Calculated properties

crystal, space group, measured, theory, remark, ΔHf [eV atom⁻¹]
Rb4OBrI, I4mm, -, r2SCAN+D3(BJ)-ATM, -, -1.66
rhombohedral Ge5SiC2, No. 160, -, BLYP, -, 0.52
orthorhombic CaSbNO2, No. 46, -, r²SCAN, -, -1.50
C15 Co2Zr, No. 227, "formation enthalpy -107 kJ/mol (298 K, direct synthesis calorimetry)", vdW-DF-cx, -, -0.38
tetragonal ZnHgTe2, No. 122, -, LDA, doubtful: it includes the strain energy of another functional's geometry, -0.26
rhombohedral cobalt hexafluorozirconate (CoZrF6), No. 148, -, HSE, -, -3.44
CuHg2GaSe2S2, P1, -, GGA-PBEsol, -, -0.37
Ti6HfV2In3, Cmmm, -, GGA-PBEsol, -, -0.11
rhombohedral TlRb2KCl6, No. 148, -, LDA, -, -1.66
orthorhombic Pb6PtPdSr2, No. 38, -, r2SCAN+SOC, doubtful: it includes the strain energy of another functional's geometry, -0.46
Mg2Ge2AsP3, C2, -, PET-OMAD-S (machine-learned potential), -, -0.28
NaPt3B, P6/mmm, -, r²SCAN, -, -0.50